| compound | symmetry | system | experiment | method | remark | result |
|---|---|---|---|---|---|---|
| WMoC | Pna21 | - | - | DFT-r2SCAN | - | average volume per atom 12.5 Å³/atom |
| KNbO₃ | Amm2 | starting from the Pm structure | - | BLYP | - | computed minimum direct band gap 2.926 eV |
| Hf3TiS8 | - | sheet, +2% biaxial strain in its plane | - | DFT-PBE | - | CBM depth below vacuum 5.55 eV |
| alpha-quartz SiO₂ | - | - | formation enthalpy -217 kcal/mol (α-quartz) | WC | doubtful: it includes the strain energy of another functional's geometry | formation energy per atom -2.77 eV/atom |
| C | - | ultrathin sheet, uniaxial strain εxx = +1.5%, x ∥ shortest lattice vector | - | DFT-PBE | doubtful | electron work function 4.50 eV |
| FeNiSSe | Pmm2 | (001) in-plane biaxial strain of +1% | - | rev-vdW-DF2 | - | net spin moment 0.00 μ_B/atom |
| Nb₆As₅P | C2 | (001) in-plane biaxial strain of +3% | - | DFT-PBEsol | - | distance from arsenic to the furthest atom in its first coordination sphere 2.706 angstrom; out-of-plane strain normal to (001) -1.170 % |
| tetragonal ZrOS | - | (001) in-plane biaxial strain of +2% | - | DFT-PBE | - | minimum optical phonon frequency ω_min at the Γ point (imaginary modes negative) 154.3 cm-1 |
| CrCuSeTe | P3m1 | - | - | MACE-MPA-0 (machine-learned potential) | - | C11 100.2 GPa; C12 58.16 GPa; C13 60.72 GPa; C33 93.19 GPa; C44 2.42 GPa |
| Cd₆S₅Te | P3m1 | - | - | DFT-PBEsol | - | B0 57 GPa |
| α-Sn | Fd-3m | - | C11 69 GPa (inelastic neutron scattering), C12 29.3 GPa (inelastic neutron scattering), C44 36.2 GPa (gray tin); Sn (I41/amd): shear modulus 18 GPa, Young's modulus 44.3 GPa (tensile), Poisson's ratio 0.33 (293 K, annealed) | GFN1-xTB (tight binding) | - | VRH shear modulus G 17.04 GPa; Hill Young's modulus EH 46.61 GPa; C11 74.85 GPa; C12 50.74 GPa; C44 21.48 GPa; isotropic Poisson ratio (VRH) 0.368 |
| WZ AlAs | - | - | AlAs (F-43m): longitudinal speed of sound 5.7 km/s (approximate, derived from GaAs/AlAs superlattice line frequencies with elastic model, along growth axis, Raman folded acoustic phonons); AlAs (sphalerite, F-43m): microindentation hardness 500 kgf/mm², or 4.9 GPa, Debye temperature 417 K; AlAs (zincblende, F-43m): Poisson's ratio 0.3 | CHGNet 0.3.0 (machine-learned potential) | - | C44 13.80 GPa; isotropic Poisson ratio (VRH) 0.405; empirically predicted hardness HV 1.800 GPa; longitudinal sound speed in the polycrystalline material 4.561 km/s; transverse wave speed cT in a polycrystalline solid 1.822 km/s; elastic-constant Debye temperature TD 214.3 K |
| LaFe₃Ni₂Ga | P6₃/mmc | - | - | DFT-PBE | - | net spin moment 1.03 μ_B/atom |
| GeSb₂Se₂Te₂ | - | ultrathin sheet, biaxial strain ε∥ = -0.75% | - | DFT-PBEsol | - | computed E_gap 0.51 eV |
| Sn₃Ge₅Se₇Te | Pm | +1.8% [100]/[010] shear strain | - | rev-vdW-DF2 | doubtful: the k-points may have missed a band edge, or a crossing of bands | effective mass of electrons 0.23 m0 |
| PbI₂ | - | ultrathin sheet | - | DFT-PBEsol | - | computed minimum direct band gap 2.815 eV |
| MnFe2Co2 | Fmmm | - | - | DFT-PBE | - | average volume per atom 11.2 Å³/atom |
| CaLaRu2O6 | Fm-3m | - | - | DFT-PBE | - | electronic DOS in a window of about ±0.2 eV centered on the Fermi energy 0.550 states/eV per atom; spin polarization P close to the Fermi level -41.37 % |
| SiGe₇ | Amm2 | +2% strain along the [010] axis, no transverse cell relaxation | - | Tersoff (force field) | - | minimum optical phonon frequency ω_min at the Γ point (imaginary modes negative) 109.5 cm-1 |
| PbTi2HfO6 | P4/mmm | - | - | SevenNet-0 (machine-learned potential) | - | average volume per atom 11.9 Å³/atom |
| PbCdSe₂ | Cm | with the lattice vectors of PbCdS₂ | - | DFT-PBE | - | hole effective mass (harmonic mean over directions) 0.614 m0 |
| FePS₃ | - | ultrathin sheet | - | WC | - | net spin moment 0.60 μ_B/atom |
| Ti2Cl3I3 | Amm2 | +1% uniaxial strain along [100] | - | optB88-vdW | - | net spin moment 0.00 μ_B/atom |
| PdPtCo2O4 | C2/m | +3% uniaxial strain along [001], other dimensions held | - | DFT-PBE | doubtful | energy difference ΔE with respect to the unstrained lattice 8.606 meV atom⁻¹ |